We ran HSE06 on ScCu2Zn (P4/mmm, #123) and found that its bulk elastic modulus is 95 GPa.

When Ru3Sn4 (R-3m, #166) is calculated with PBEsol (remark: without LO-TO splitting), the highest optical phonon frequency at Γ is 195 cm^-1.

We ran PET-OMat-S (machine-learned potential) on cubic double perovskite strontium aluminum niobate (+3% biaxial strain in the (001) plane, other dimensions held) and found that its E_strained − E_unstrained is 23.95 meV atom⁻¹ and its mean biaxial stress (tension positive) is 9.626 GPa.

When Nb3Au4 (I4/mmm, #139) is calculated with r2SCAN, the density ρ is 14.38 g/cm³, the ⟨dNN⟩ is 2.846 Å, the cell length a is 3.451 Å, the unit-cell edge length c is 20.69 Å and the mean distance between the Au site and its first-shell neighbors is 2.966 Å.

When Rb2TiBrCl5 (I4mm) (+2.25% uniaxial strain along [110], other dimensions held) is calculated with r2SCAN, the calculated direct gap Eg,dir is 2.127 eV.

We ran GW (G0W0 from HSE06) on ZrSeTe (I2_12_12_1, #24) (-0.5% uniaxial strain along [010]) and found that its optical absorption threshold at 10 per micron is 2.773 eV, its 589 nm reflectivity is 22.15 %, its optical constant n at 589 nm is 2.778, its k at 589 nm is 0.000, its optical constant n at 193 nm is 1.460 and its k at 193 nm is 1.523.

We ran LDA on FeNi2Se4 (C2/m, #12) (spins parallel) and found that its calculated band-gap energy is 0.00 eV. Experimentally, FeNi2Se4 (C2/m) has a band gap of 0 eV (metallic, no gap).

We ran B1WC on ordered Lu2Si1.5Ge0.5O7 (R-3m, #166) and found that its optical absorption threshold at 10 per micron is 7.242 eV, its 589 nm reflectivity is 9.974 %, its optical constant n at 589 nm is 1.923, its k at 589 nm is 0.000, its optical constant n at 193 nm is 2.279 and its k at 193 nm is 0.001.